Within r2SCAN+rVV10, orthorhombic GdO3Sc is found to have a spin moment at the Gd site of 6.85 μB.
GdPd3 in Pm-3m was studied in LAK, where its spin moment at the Gd site equals 7.05 μB.
CsGdHgSe3 in Cmcm was studied in revPBE, where its spin moment at the Gd site equals 6.89 μB.
cubic Laves phase GdPt2 was studied in r2SCAN+D3, where its spin moment at the Gd site equals 7.10 μB.
Within PBEsol, GdFeO3 in Pnma is found to have a spin moment at the Gd site of 6.77 μB and a spin moment at the Fe site of 3.44 μB.
GdPd in Cmcm was studied in PBE, where its spin moment at the Gd site equals 6.97 μB.
Within PBE0, GdNi in Cmcm is found to have a spin moment at the Gd site of 7.17 μB and a spin moment at the Ni site of 0.19 μB. In experiments on it, the ordered moment is 0.11 μB (orthorhombic CrB type, for Ni, 25 K, Ni L2).
Within r2SCAN+D3, Ba2GdInSe5 in Cmc2_1 is found to have a spin moment at the Gd site of 6.98 μB.
cubic Laves phase Fe2Gd was studied in HSE06+D3, where its spin moment at the Gd site equals 7.74 μB and its spin moment at the Fe site equals 2.91 μB.
Within PBE+D3, C14 GdRu2 is found to have a spin moment at the Gd site of 6.98 μB and a spin moment at the Ru site of 0.16 μB.
Within HSEsol, B6Gd in Pm-3m is found to have a spin moment at the Gd site of 7.05 μB. Experiment gives B6Gd (Pm-3m) an ordered moment of 6.9 μB (for Gd, neutron diffraction).
GdRh in Pm-3m was studied in BLYP, where its spin moment at the Gd site equals 6.94 μB and its spin moment at the Rh site equals 0.00 μB.
AgGdGe in P-62m was studied in r2SCAN+D4, where its spin moment at the Gd site equals 7.09 μB.
GdH2NO5 in P2_1 was studied in HSE06+D3, where its spin moment at the Gd site equals 6.89 μB.
α-Gd was studied in PBE+D3, where its spin moment at the Gd site equals 7.24 μB. Experimentally, it has an ordered moment of 6.44 μB (single crystal, for Gd, local 4f moment by spin density integration, below saturation at unstated measurement temperature, excludes conduction electron polarization, polarized neutron diffraction).
half-Heusler BiGdPd was studied in BEEF-vdW, where its spin moment at the Gd site equals 6.94 μB.
scheelite F4GdLi was studied in optB88-vdW, where its spin moment at the Gd site equals 6.83 μB.
Within r2SCAN+D3, CsGdTe3Zn in Cmcm is found to have a spin moment at the Gd site of 7.02 μB.
GdPt in Pnma was studied in AM05, where its spin moment at the Gd site equals 6.95 μB.
Within B3LYP, GdAs in Fm-3m is found to have a spin moment at the Gd site of 7.03 μB.
Ag2Gd in I4/mmm was studied in HSE06+D3, where its spin moment at the Gd site equals 7.12 μB.
Within rev-vdW-DF2, B4Fe3GdO12 in R32 is found to have a spin moment at the Gd site of 6.81 μB and a spin moment at the Fe site of 3.76 μB.
F6GdK3 in P2_1/c was studied in revPBE+D3, where its spin moment at the Gd site equals 6.79 μB.
cubic Laves phase Al2Gd was studied in LAK, where its spin moment at the Gd site equals 7.28 μB.
Within vdW-DF2, zircon GdO4V is found to have a spin moment at the Gd site of 6.84 μB.
Ba2GdNbO6 double perovskite in I4/m was studied in PBE+D3, where its spin moment at the Gd site equals 6.77 μB.
GaGd4S9Sb in Aea2 was studied in r²SCAN, where its spin moment at the Gd site equals 6.97 μB.
rock-salt GdN was studied in revPBE, where its spin moment at the Gd site equals 6.87 μB. As measured, GdN (Fm-3m) has an ordered moment of 7 μB (film, 79.4 nm, for Gd, SQUID saturation magnetisation).
Gd5Si3 in P6_3/mcm was studied in vdW-DF2, where its spin moment at the Gd site equals 7.07 μB.
Within r2SCAN+D3, GdRh2Si2 in I4/mmm is found to have a spin moment at the Gd site of 7.14 μB.
bixbyite Gd2O3 was studied in vdW-DF2, where its spin moment at the Gd site equals 6.81 μB.
Within r²SCAN, GdIr2 in Fd-3m is found to have a spin moment at the Gd site of 7.11 μB.